DFT results

A15 Nb<sub>3</sub>Te by r²SCAN → electronic density of states near the Fermi level (within about 0.2 eV) 0.523 states/eV per atom
FeNi<sub>2</sub>Te<sub>4</sub> (space group No. 12), +3% biaxial strain in the (001) plane by PBEsol → lowest ω<sub>opt</sub>(Γ) (< 0 if imaginary) 51.96 1/cm
SrHfIr2Al (space group I-4m2) by r²SCAN → room-temperature resistivity 25 μΩ cm
W<sub>3</sub>MoS<sub>2</sub>Se<sub>6</sub> (space group No. 156), +1.5% biaxial strain in the (0001) plane by rVV10 → cell volume per atom 21 A^3/atom
Sr<sub>2</sub>Mn<sub>2</sub>OTe<sub>2</sub>F<sub>2</sub> (space group No. 139), -0.5% uniaxial strain along [110] by HSE06 → calculated VBM–CBM gap 2.4 eV
TaGa (space group No. 11) by PBEsol → electronic density of states near the Fermi level (within about 0.4 eV) 0.265 states/eV per atom
MnGaSn (space group No. 107), +1.5% biaxial strain in the (001) plane, other dimensions held by LAK → total magnetic moment per atom 0.0 μB per atom
Sn<sub>2</sub>GeSiO<sub>8</sub> (space group No. 12) by AM05 → electron effective mass m* 0.24 m0
BaAg<sub>2</sub>SnS<sub>4</sub> (space group No. 23), -1.2% uniaxial strain along [010] by MACE-MPA-0 (machine-learned potential) → lowest ω<sub>opt</sub>(Γ) (< 0 if imaginary) 43.53 1/cm
diamond-cubic germanium by r²SCAN (remark: without LO-TO splitting) → ω<sub>max</sub>(Γ) 296 1/cm; vs lab value: highest zone-centre phonon 301 cm⁻¹ (Raman spectroscopy)
ZnSb<sub>2</sub> (space group No. 71) by HSE06 → calculated VBM–CBM gap 0.0 eV
LaNiZnGe (space group No. 160) by r²SCAN → bulk resistivity × MFP, basal plane 13.11 10⁻¹⁶ Ω m², out-of-plane (c-axis) ρλ product 18.56 10⁻¹⁶ Ω m²
Ca3SbIBr2 (space group P4/mmm) by LDA → harmonic mean of the directional hole effective masses 0.290 m0
ZrRu<sub>3</sub>O<sub>8</sub> (space group No. 71) by PBEsol → cell volume per atom 11 A^3/atom
Sr<sub>2</sub>AlTaO<sub>6</sub> (strontium aluminum tantalate) (space group No. 87) by PBEsol → static dielectric constant ε<sub>0</sub> 26; vs lab value: Sr(Al0.5Ta0.5)O3 (alloy, cubic perovskite, Fm-3m): static permittivity 12 (approximate)
Zn<sub>3</sub>Sb<sub>6</sub>Se<sub>2</sub>S (space group No. 8) by vdW-DF3-opt2 (remark: doubtful: it includes the strain energy of another functional's geometry) → enthalpy of formation -0.2 eV per atom
BaIrCoB2 (space group I-4m2) by BEEF-vdW → calculated VBM–CBM gap 0.0 eV
GeMoCSn (space group No. 115) by HSE06 → cell volume per atom 19 A^3/atom
SbGaPAs (space group No. 160) by WC (remark: doubtful: it includes the strain energy of another functional's geometry) → enthalpy of formation 0.1 eV per atom
MnFe<sub>2</sub>Al<sub>3</sub> (space group No. 123), at 8 GPa by PBEsol+SOC → total magnetic moment per atom 0.5 μB per atom
Au4AgIn (space group C2/m), +0.8% uniaxial strain along [001] by PET-OMAD-S (machine-learned potential) → strain-induced change in total energy 0.229 meV atom⁻¹, uniaxial stress σ (positive in tension) 0.497 GPa
AgAuGa2Se4 (space group P2/m) by HSE06 → calculated VBM–CBM gap 3.1 eV
FeGa<sub>2</sub>S<sub>4</sub> (iron thiogallate) (space group No. 111) by MACE-MPA-0 (machine-learned potential) (remark: not the ground state) → lowest ω<sub>opt</sub>(Γ) (< 0 if imaginary) 99.24 1/cm
Tl<sub>3</sub>VO<sub>4</sub> (thallium(I) orthovanadate) (space group No. 44), -1.5% uniaxial strain along [100] by r²SCAN → lowest ω<sub>opt</sub>(Γ) (< 0 if imaginary) 26.15 1/cm, average high-frequency dielectric constant 5.213, long-wavelength refractive index n<sub>∞</sub> averaged over polarisation directions 2.283